First-principles data

r2SCAN run on corundum-type O3V2, [0001] axis strained uniaxially by +2.4% finished: V/N = 10.1 Å³/atom [observed: unstrained O3V2 (R-3c): volume 9.91 Å³/atom (diffraction)]
HSE12 run on rhombohedral ordered Ge0.75Si0.25 (space group R3m, rhombohedral), +2% biaxial strain parallel to (0001) finished: computed lowest direct bandgap = 0.867 eV, elastic strain energy = 10.87 meV per atom, average of the two in-plane principal stresses (tension taken as positive) = 3.992 GPa
HSE06+D3(BJ) run on monoclinic S2Sb6Se2Te5 (space group C2/m, monoclinic) finished: computed band-gap energy = 0.55 eV
HSE06 run on Heusler Co2GaMn, [111] axis strained uniaxially by +3% finished: DOS within ~0.2 eV of E_F = 0.257 states/eV per atom, degree of spin polarisation around E_F = -2.59 %, maximum local spin moment = 4.034 μB [observed: unstrained Co2GaMn (L21, Fm-3m): ordered moment 3 μB (for Mn)]